With PBE+D3, we obtain for InCuCs$_2$Br$_6$ in I4/mmm, no. 139 (+1.5% biaxial strain in the (110) plane, other dimensions held) (remark: doubtful) a directional harmonic mean hole mass ⟨1/m$_h$*⟩⁻¹ of 1.034 m₀. With SevenNet-l3i5+D3(BJ) (machine-learned potential), we obtain for ScLaO$_3$ in P3m1, no. 156 a frequency of the lowest Γ-point optical mode (negative values denote imaginary frequencies) of 123.9 cm⁻¹. Calculations on CrSe2O6 in P21/c with PBE yield a crystallographic density D$_x$ of 3.746 g/cm^3, a nearest-neighbor distance averaged over all atoms of 1.762 Å, a cell parameter a of 5.185 Å, a lattice parameter b of 6.973 Å, a lattice constant c of 9.092 Å and an angle β between the conventional lattice vectors a and c of 124.4 degrees. Calculations on CGeSi in P3m1, no. 156 with GFN1-xTB (tight binding) yield a volume of 15.4 Å3/atom. With LDA, we obtain for MgO in P63/mmc a computed energy band gap of 2.11 eV. Experimentally, MgO (Fm-3m) has a band gap of 7.8 eV (direct). Calculations on MnP-type FeP in Pnma, no. 62 (+3% biaxial strain in the (010) plane) with PBEsol yield a cell parameter a of 5.256 Å, a lattice parameter b of 2.929 Å, a lattice constant c of 5.887 Å, a crystallographic density D$_x$ of 6.364 g/cm^3, a nearest-neighbor distance averaged over all atoms of 2.241 Å and a minimum distance from P to its nearest neighbors of 2.241 Å. Experiment gives FeP (orthorhombic MnP-type, Pnma) a = 5.203, b = 3.108, c = 5.802 Å (Pnma setting, powder X-ray diffraction, on the paper's own axes). Experiment gives unstrained FeP (MnP type, Pnma) a density of 6.07 g/cm³ (298 K). Calculations on GeSSe in Cc, no. 9 (-3% uniaxial strain along [001]) with GW (G0W0@PBE) yield a computed energy band gap of 3.11 eV. Calculations on inverse spinel Ga$_2$MgO$_4$ in Imma, no. 74 (-1.6% uniaxial strain along [010]) with r2SCAN yield a conduction-band effective mass of 0.28 m₀. With PET-OMAD-S (machine-learned potential), we obtain for PdPtTi$_2$Si$_2$ in Pmn2$_1$, no. 31 (+3% biaxial strain in the (100) plane) a volume of 14.9 Å3/atom. Calculations on Pb$_2$Cu$_4$Zr$_3$ in P-62m, no. 189 with PBEsol yield a ΔH$_f$ of -0.13 eV atom⁻¹. Calculations on ordered In$_{0.5}$Ga$_{0.5}$Sb in P3m1, no. 156 (-2% biaxial strain in the (0001) plane) with LDA yield a frequency of the lowest Γ-point optical mode (negative values denote imaginary frequencies) of 30.36 cm⁻¹. Calculations on Pb3HfSn2O9 in Cmmm with PBE yield a crystallographic density D$_x$ of 9.240 g/cm^3, a nearest-neighbor distance averaged over all atoms of 2.202 Å, a cell parameter a of 5.837 Å, a lattice parameter b of 17.54 Å, a lattice constant c of 4.147 Å and a mean distance d$_{avg}$ of the 6 nearest atoms from the Sn site of 2.067 Å. With PBEsol, we obtain for VCoSi in Pnma (+1.5% biaxial strain in the (001) plane) a first-shell Co bond distance (max.) of 2.273 Å and a strain perpendicular to the (001) plane of -1.101 %. With PET-OMat-S (machine-learned potential), we obtain for AuCdSn2 in P-3m1 a bulk elastic modulus of 41 GPa. With r2SCAN0, we obtain for TiO$_2$ in P4$_2$/nmc, no. 137 a computed energy band gap of 5.09 eV. In experiments on TiO2 (phase not stated), the band gap is 3.2 eV (bulk). With optB88-vdW, we obtain for 2H-WSe2 in P63/mmc a volume of 21.5 Å3/atom. Experimentally, it has a volume of 20.26 Å³/atom (diffraction). Calculations on NiAs-type MnSb in P63/mmc (+1% biaxial strain in the (0001) plane) with PBE yield a net spin moment of 1.62 μB per atom. In the lab, unstrained MnSb (P63/mmc) shows a saturation moment per atom of 1.75 μB. With PET-MAD-S 1.6+D3(BJ) (machine-learned potential), we obtain for In$_4$Te$_2$SeS in P3m1, no. 156 a volume of 31.5 Å3/atom. With PBE, we obtain for ordered RuGe$_{0.75}$Si$_{0.25}$ in R3, no. 146 (remark: doubtful: the gap is so narrow that the bands may be crossed or inverted) a computed direct gap E$_g$,dir of 0.240 eV. Calculations on Ag2AuAl in P3m1 (at 2.5 GPa) with MACE-MPA-0 (machine-learned potential) yield a volume of 17.0 Å3/atom. With PBEsol, we obtain for HgCd$_5$Te$_6$ in P3m1, no. 156 a frequency of the lowest Γ-point optical mode (negative values denote imaginary frequencies) of 16.54 cm⁻¹. Calculations on Pt$_2$BaSe$_3$ in P4$_1$2$_1$2, no. 92 with LDA yield a conduction-band effective mass of 0.95 m₀. Calculations on CdZn7Te8 in R3m (+2% biaxial strain in the (0001) plane) with bond-order (force field) yield a volume of 28.8 Å3/atom. Calculations on TiSi in Cmmm, no. 65 (-1% uniaxial strain along [010]) with WC yield a computed energy band gap of 0.00 eV. Experimentally, unstrained TiSi (Pnma) has a band gap of 0 eV (metallic, no gap).